V10Si6C (P-31m), on the lattice of Mo10Si6C / PBEsol / mean density of states in a window of roughly ±0.4 eV centred on E$_{F}$ 0.829 states/eV per atom
BiCl$_{6}$V (R$\bar{3}$) / TPSS / net magnetic moment μ 0.25 μ_B/atom
Tl (Im-3m) / PET-OMat-S (machine-learned potential) / VRH shear modulus G 3.59 GPa / Hill-averaged Young's modulus 10.29 GPa / elastic stiffness constant C$_{11}$ 32.68 GPa / elastic stiffness constant C$_{12}$ 23.08 GPa / elastic stiffness constant C$_{44}$ 2.95 GPa / Poisson's ratio from the Hill-averaged bulk and shear moduli 0.435 [experiment: C11 = 43 GPa (at 523 K, by inelastic neutron scattering), C12 = 39 GPa (at 523 K, by inelastic neutron scattering), C44 = 12 GPa (at 523 K, by inelastic neutron scattering); Tl (P63/mmc): shear modulus = 2.67 GPa, Young's modulus = 7.94 GPa (293 K, annealed), Poisson's ratio = 0.45 (polycrystal, 295 K)]
Cl$_{7}$IMo$_{2}$O$_{2}$ (P1), external pressure of 0.5 GPa / r2SCAN+rVV10 / a 6.209 angstrom / lattice parameter b 6.411 angstrom / lattice parameter c 7.899 angstrom / density 3.542 g cm⁻³ / avg. NN distance r$_{NN}$ 2.130 angstrom / shortest Cl–neighbor distance in the first coordination shell 2.289 angstrom
As$_{5}$BIn$_{5}$N (Cm) / r2SCAN / formation energy from the elements -0.11 eV per atom
RbUO3Cl (P21/m), +1% uniaxial strain along [100] / PBEsol / E$_{strained}$ − E$_{unstrained}$ 0.277 meV/atom / uniaxial stress σ (positive in tension) 0.419 GPa
N$_{6}$Zn (C2), biaxial ε$_{∥}$ = -2%, (001) plane / HSE06 / maximum first-shell bond length around nitrogen 1.219 angstrom / ε$_{⊥}$ (normal to the (001) plane) 1.462 %
SiV$_{5}$ (Cmmm), biaxial ε$_{∥}$ = -1%, (001) plane / PET-MAD-S 1.6 (machine-learned potential) / E$_{strained}$ − E$_{unstrained}$ 2.807 meV/atom / average of the two in-plane principal stresses (tension taken as positive) -3.484 GPa
As$_{2}$CdS$_{4}$ (R$\bar{3}$m) / rev-vdW-DF2 / electron effective mass 0.21 m₀
cadmium orthosilicate (Pbam) / r2SCAN / VRH shear modulus G 64.61 GPa / Hill-averaged Young's modulus 174.1 GPa / Poisson's ratio from the Hill-averaged bulk and shear moduli 0.347 / polycrystalline longitudinal sound velocity 6.321 km s⁻¹ / polycrystalline transverse sound velocity 3.057 km s⁻¹
C$_{13}$H$_{10}$N$_{4}$O$_{5}$ (C2) / r2SCAN+D3(BJ)-ATM / computed E$_{gap}$ 2.05 eV
Fe$_{2}$SiZn (P4/mmm) / PBEsol (remark: without LO-TO splitting) / highest-frequency Γ mode without LO–TO splitting 362 cm-1